Simulation summary

HfSnS2Se2, sheet, +3% biaxial strain in its plane
functional: LDA
density of states N(E) averaged over approximately EF ± 0.2 eV: 0.178 states/eV per atom
total energy per atom referenced to zero strain: 16.78 meV atom⁻¹
average in-plane stress (tensile positive): 2.124 N/m

GaIn5As5Sb (P3m1, No. 156)
functional: r²SCAN
elastic constant C44: 22.94 GPa
ν (Hill average): 0.288
theoretical Vickers hardness (Hv, empirical model): 4.108 GPa
polycrystalline longitudinal elastic wave velocity vl: 4.076 km/s
S-wave velocity of the polycrystalline material: 2.223 km/s
θD from the mean sound velocity: 241.2 K

TiPbCaSrO6 (I-4, No. 82), -2.25% biaxial strain in the (001) plane
functional: HSE06
theoretical minimum direct band gap: 3.203 eV

Ca2ZrTiO6 (Amm2)
functional: SevenNet-l3i5 (machine-learned potential)
remark: doubtful: it relaxed to a cell whose proportions differ from the given one's by over 8%
mean atomic volume: 14.2 Å³ per atom

MoTiN2 (R-3m, No. 166)
functional: LDA
density of states N(E) averaged over approximately EF ± 0.2 eV: 0.562 states/eV per atom
avg. Fermi velocity vF: 5.283 10⁵ m/s

Sn3Au6Gd3Si2 (Pmmn, No. 59)
functional: PBE+U
mean atomic volume: 21.4 Å³ per atom

CsCl-type OsHf
functional: PBE
mean atomic volume: 17.2 Å³ per atom
experiment: volume 16.99 Å³/atom (diffraction)

6H-ZnS
functional: LDA
mean atomic volume: 18.5 Å³ per atom
experiment: ZnS (16-layer polytype, P63mc): volume 19.78 Å³/atom (diffraction)

Al5GaIn2N8 (P3m1, No. 156), -1.6% biaxial strain in the (0001) plane
functional: PBE
lattice strain perpendicular to the (0001) planes: 0.840 %

NiCoFe (I4mm, No. 107), at 4 GPa
functional: PBE
a: 2.473 angstrom
c-axis lattice parameter: 10.75 angstrom
mass per unit volume: 8.759 g/cm^3
mean nearest-neighbour distance: 2.471 angstrom
shortest center-to-vertex distance in the Fe coordination polyhedron: 2.473 angstrom
maximum first-shell bond length around iron: 2.525 angstrom

wurtzite HgTe (P63mc, No. 186), +2.4% biaxial strain in the (11-20) plane, other dimensions held
functional: PBE
total energy per atom referenced to zero strain: 9.525 meV atom⁻¹
average of the two in-plane principal stresses (tension taken as positive): 1.642 GPa

AlTlSb2 (P-4m2, No. 115)
functional: PBEsol
elastic constant C44: 26.36 GPa
ν (Hill average): 0.302
polycrystalline longitudinal elastic wave velocity vl: 3.419 km/s
S-wave velocity of the polycrystalline material: 1.822 km/s
θD from the mean sound velocity: 189.3 K

TiO2 (P42/nmc, No. 137)
functional: optB88-vdW
theoretical bandgap: 2.42 eV
experiment: TiO2 (anatase, I41/amd): band gap 3.2 eV (bulk value)

GaInPAs (P3m1, No. 156), -2.4% biaxial strain in the (0001) plane, other dimensions held
functional: r²SCAN
theoretical minimum direct band gap: 0.443 eV

HfZrC2 (P4/mmm)
functional: MACE-MPA-0 (machine-learned potential)
mean atomic volume: 12.9 Å³ per atom

BiK6As (P4/mmm, No. 123)
functional: PBE
mass per unit volume: 2.833 g/cm^3
mean nearest-neighbour distance: 3.641 angstrom
a: 5.970 angstrom
c-axis lattice parameter: 8.525 angstrom
d_avg (K site to first-shell neighbours): 3.887 angstrom

PdIrGeSi (Pm, No. 6), -1.2% biaxial strain in the (100) plane
functional: LDA
a: 5.526 angstrom
lattice parameter b: 3.483 angstrom
c-axis lattice parameter: 6.010 angstrom
mass per unit volume: 11.47 g/cm^3
mean nearest-neighbour distance: 2.417 angstrom
shortest center-to-vertex distance in the Pd coordination polyhedron: 2.409 angstrom

Sn2Pd3Ag3 (Pm, No. 6)
functional: SevenNet-0 (machine-learned potential)
formation energy from the elements: -0.29 eV/atom

Si3Sb4 (P31c, No. 159)
functional: PET-OMat-S (machine-learned potential)
mean atomic volume: 30.2 Å³ per atom

Nb2TaN3 (I4/mmm, No. 139)
functional: PET-MAD-S 1.6 (machine-learned potential)
mean atomic volume: 10.9 Å³ per atom

PdNi (R-3m)
functional: BLYP
total magnetic moment per atom: 0.51 Bohr magnetons per atom

IrMgAs2 (R3m, No. 160)
functional: rev-vdW-DF2
theoretical bandgap: 0.00 eV

La2WS6 (R-3), at 4.5 GPa
functional: optB88-vdW
mean atomic volume: 21.0 Å³ per atom

Pt3PdGe4 (Pm, No. 6), +1.5% biaxial strain in the (010) plane
functional: PET-OMAD-S (machine-learned potential)
mean atomic volume: 16.2 Å³ per atom

SiGe (R3m, No. 160), +1% biaxial strain in the (11-20) plane
functional: PBEsol
theoretical bandgap: 0.30 eV
experiment: Si0.5Ge0.5 (alloy, amorphous): optical gap 1.45 eV (film, hydrogenated a-Si,Ge:H, about 50 at.% Ge, glow discharge, Tauc plot)

Sn2TlCuAs4 (I-4, No. 82), at 3 GPa
functional: PBE
mean atomic volume: 26.4 Å³ per atom

Al8As7Sb (Pm)
functional: PET-OMat-S (machine-learned potential)
remark: without LO-TO splitting
top zone-centre optical mode: 367 cm-1

tetragonal ZrO2, -1.6% uniaxial strain along [100]
functional: PBEsol
wavenumber of the lowest-lying optical phonon at the Brillouin zone centre (negative if imaginary): 90.09 cm-1
average high-frequency dielectric constant: 5.590
mean long-wavelength refractive index: 2.364
experiment: ZrO2 (tetragonal, P42/nmc): refractive index 2.05 (film, visible region, approximate); unstrained ZrO2 (tetragonal, P42/nmc): electronic permittivity 4.9 (orientation average)

Li2PNO2 (Cmc21), +3% biaxial strain in the (010) plane, other dimensions held
functional: r²SCAN
total energy per atom referenced to zero strain: 12.23 meV atom⁻¹
average of the two in-plane principal stresses (tension taken as positive): 6.443 GPa

V2O5, atomically thin sheet, +1.5% uniaxial strain along a shortest lattice vector
functional: r²SCAN
valence band maximum below the vacuum level: 9.14 eV

LaLuNb2O8 (C2)
functional: WC
theoretical minimum direct band gap: 3.736 eV

ZnGeN2 (R3m, No. 160), at 6 GPa
functional: PET-OMAD-S+D3(BJ) (machine-learned potential)
remark: without LO-TO splitting
top zone-centre optical mode: 806 cm-1
experiment: ZnGeN2 (Pna21) at ambient pressure: highest zone-centre phonon 785.9 cm⁻¹ (single crystal, polarized micro-Raman)